r²SCAN+U+rVV10 gives FeF2 (P2/m) a net moment of 0.67 μB/atom. In the lab, FeF2 (amorphous) shows a saturation moment per atom of 1.3 μB (film, approximate; saturated at high field, below 21 K, magnetization).
r²SCAN+U gives FeF3 (Imma) a largest atomic moment of 4.08 μB, a magnetisation of 0.00 T and a lead of parallel spins over the best other order of -150 meV per magnetic atom. In the lab, FeF3 (Fd-3m) shows an ordered moment of 3.32 μB (for Fe, by neutron scattering). In the lab, FeF3 (R-3c) shows a saturation magnetisation of 0.004 T (300 K).
PBE0 predicts that Mn2FeAsO6 (R3) has a calculated band gap of 3.28 eV.
r²SCAN predicts that ScMnCo2 (Fm-3m) has a net moment of 1.11 μB/atom.
HSE06 predicts that Ag2MnO2 (C2/m) has a net moment of 0.03 μB/atom.
r²SCAN gives LaNi2Sn2 (I4/mmm) a volume of 20.3 Å³/atom.
PBE gives CsVOS2 (Pbcm) a calculated least direct gap of 1.00 eV.
r²SCAN predicts that U2O3(PO4)2 (I4/mmm) has an energy of formation of -2.84 eV/atom. In experiments on U2O3(PO4)2 (phase not stated), the formation enthalpy is -4232.6 kJ/mol (298 K).
PBE gives Sc3IrC4 (Immm) a volume of 11.7 Å³/atom. Experimentally, Sc3IrC4 (C2/m) has a volume of 11.57 Å³/atom (diffraction).
r²SCAN gives BeSeO4 (I-4) a net moment of 0.00 μB/atom.
r²SCAN gives IrAu3Zn5 (I4mm) a shear modulus of 35 GPa and a Young's modulus of 96 GPa.
r²SCAN gives Y2Be2O5 (Cc) a density of 4.99 g/cm³, an energy above competing phases of 72 meV/atom and a cohesive energy of 6.74 eV/atom.
PBE gives Sr(OCN)2 (Fdd2) a calculated least direct gap of 4.95 eV.
r²SCAN gives YMnAs (P4/nmm) a density of 6.20 g/cm³, a cohesive energy of 4.35 eV/atom and a states at Fermi level of 0.536 per eV per atom.
HSE06 gives CsInF4 (P4/mmm) a volume of 20.2 Å³/atom.
PBE gives Sc2RuIn (P4/mmm) a bulk modulus of 92 GPa.